DFT results

Fe5NiO8 (F-43m) was studied in SevenNet-l3i5 (machine-learned potential), where its lowest ω_opt(Γ) (< 0 if imaginary) equals 84.70 cm^-1. Cd3HgZn2Te6 (Cm, No. 8) was studied in PET-OMAD-S (machine-learned potential), where its volume per atom equals 32.1 Å³ per atom. RbNiPbF7 (Cmcm, No. 63) was studied in PBE+U, where its lattice constant a equals 6.605 Å, its b-axis lattice constant equals 11.56 Å and its lattice parameter c equals 8.264 Å. In the lab, unstrained SnCu (P63/mmc) shows a volume of 19.33 Å³/atom (diffraction). Within r2SCAN, NiAs-type SnCu (P63/mmc, No. 194) (+1% uniaxial strain along [0001]) is found to have a volume per atom of 18.7 Å³ per atom.